Zr<sub>2</sub>InAl intermetallic (space group I-4m2) by GGA-PBEsol => bulk modulus 104 GPa
barium titanium ruthenium arsenide (BaTiRuAs<sub>2</sub>) (space group I-4m2) by r²SCAN => volume 22.0 Å³ per atom
cobalt vanadium sulfide (CoV<sub>2</sub>S<sub>6</sub>) (space group C2/m), fixed MnV<sub>2</sub>S<sub>6</sub> cell by rVV10 => mean distance to the nearest neighbour 2.274 Å, mean distance from the Co site to its 6 nearest neighbours 2.313 Å
Ta<sub>4</sub>Nb<sub>4</sub>CoRu intermetallic (space group Cmmm) by r²SCAN => volume 16.8 Å³ per atom
potassium magnesium phosphide (KMgP) (space group P4/nmm) by RS-DDH => theoretical band gap 2.72 eV
MgAlNS (space group P4/mmm) by DFT-LDA (remark: without LO-TO splitting) => highest zone-center phonon 529 cm⁻¹
Pd<sub>4</sub>Al<sub>3</sub>In<sub>5</sub> intermetallic (space group P-43m) by PET-OMAD-S (machine-learned potential) => transverse speed of sound in a polycrystal 1.787 km/s, elastic Debye temperature 221.9 K
ZrSnI<sub>5</sub>Cl (space group P1) by CAM-B3LYP (remark: doubtful: this method may have relaxed the cell to another structure than the given one) => theoretical band gap 4.95 eV
TaMoPt<sub>2</sub>Al<sub>4</sub> intermetallic (space group Pmmm) by GGA-PBEsol => density of states within about 0.2 eV of the Fermi level 0.590 states/eV per atom, shear modulus (Hill average) 63.88 GPa, Young's modulus (Hill average) 171.5 GPa, Poisson's ratio (Hill average) 0.342, longitudinal speed of sound in a polycrystal 4.994 km/s, transverse speed of sound in a polycrystal 2.446 km/s
WPt<sub>5</sub> intermetallic (space group P-62m), uniaxially strained by +1% along [1-100] by r²SCAN => mean transverse strain -0.339 %
rubidium thorium gold telluride (Rb<sub>2</sub>ThAu<sub>2</sub>Te<sub>4</sub>) (space group C2/m) by GGA-PBEsol (remark: doubtful) => electron effective mass 0.48 electron masses
NbNi<sub>5</sub> intermetallic (space group F-43m), at p = 2 GPa by DFT-LDA => volume 11.1 Å³ per atom
vanadium bismuth oxide (VBiO<sub>5</sub>) (space group C2/c) by rSCAN => electron effective mass 1.36 electron masses
GaB<sub>3</sub>N<sub>3</sub>As (space group R3m) by r²SCAN => density 4.962 g/cm³, mean distance to the nearest neighbour 1.612 Å, lattice constant a 2.955 Å, lattice constant c 29.09 Å, mean distance from the Ga site to its 3 nearest neighbours 1.883 Å
silver rhodium fluoride (AgRhF<sub>4</sub>) (space group Cmmm) by r2SCAN+D3(BJ) (remark: without LO-TO splitting) => highest zone-center phonon 526 cm⁻¹
In<sub>4</sub>PAsSb<sub>2</sub> (space group I-4) by BEEF-vdW => formation energy -0.15 eV per atom
Zn2Hg4TeSe5 (space group Cm) by GGA-PBEsol => bulk modulus 53 GPa
Cu<sub>2</sub>SiS<sub>3</sub> (space group Cmc2<sub>1</sub>), -3% biaxial strain in (001), no Poisson relaxation by GGA-PBEsol => lowest optical phonon at the zone centre (negative if imaginary) 66.43 cm⁻¹
Pd2AuIn4 (space group C2/m), +3% shear strain between [010] and [001] by MACE-MPA-0 (machine-learned potential) (remark: without LO-TO splitting) => highest zone-center phonon 147 cm⁻¹
rubidium indium oxide (RbInO<sub>2</sub>) (space group R3m), fixed KInO<sub>2</sub> cell by HSEsol => theoretical band gap 4.14 eV
Zr2GaN (space group R-3m), on the lattice of Ti2GaN by PET-OMat-S (machine-learned potential) (remark: without LO-TO splitting) => highest zone-center phonon 668 cm⁻¹
SnSi6C (space group P3m1), at 15 GPa by HSE (remark: without LO-TO splitting) => highest zone-center phonon 670 cm⁻¹
RbCs<sub>3</sub>C<sub>4</sub>N<sub>4</sub> (space group Fmm2) by N12 => volume 30.3 Å³ per atom
Au<sub>5</sub>In intermetallic (space group P-62m) by SevenNet-0 (machine-learned potential) (remark: doubtful: it relaxed to a cell whose proportions differ from the given one's by over 8%) => volume 18.8 Å³ per atom
YCoGa<sub>5</sub> intermetallic (space group P4/mmm) by DFT-LDA => theoretical band gap 0.00 eV; vs experimental value: band gap = 0 eV (a metal, no gap)
CuNaAsO<sub>4</sub> (space group I-4) by PBEsol+U => magnetic moment 0.15 μB per atom
palladium platinum hydride (PdPtH<sub>6</sub>) (space group R-3), -1.6% biaxial strain parallel to (10-10) by GGA-PBEsol (remark: without LO-TO splitting) => highest zone-center phonon 1978 cm⁻¹
CsO3Br (space group R3m) by GGA-PBEsol => shear modulus (Hill average) 10.63 GPa, Young's modulus (Hill average) 26.68 GPa, elastic constant C11 38.76 GPa, elastic constant C12 12.47 GPa, elastic constant C13 9.87 GPa
ScCaSeS (space group R3m) by PET-MAD-S 1.6 (machine-learned potential) => formation energy -2.12 eV per atom
Cd1 Mg3 S1 Se1 Te2 (space group Cm), at 4 GPa by r²SCAN => lattice constant a 8.549 Å, lattice constant b 8.558 Å, lattice constant c 7.315 Å, density 4.216 g/cm³, mean distance to the nearest neighbour 2.519 Å, shortest distance from Mg to its first shell of neighbours 2.416 Å
hafnium aluminum silicide (HfAl<sub>2</sub>Si) (space group I4/mmm) by r²SCAN => lowest optical phonon at the zone centre (negative if imaginary) 126.8 cm⁻¹, resistivity from phonons at 300 K (in the basal plane) 23.19 μΩ cm, resistivity from phonons at 300 K (along c) 16.86 μΩ cm, electron-phonon coupling constant λ 0.542, electrons' mean free path at 300 K 6.896 nm
zinc-blende InP (space group F-43m), +2.4% shear strain between [110] and [001] by Vashishta (force field) => energy relative to the unstrained cell 1.682 meV/atom, shear stress 0.888 GPa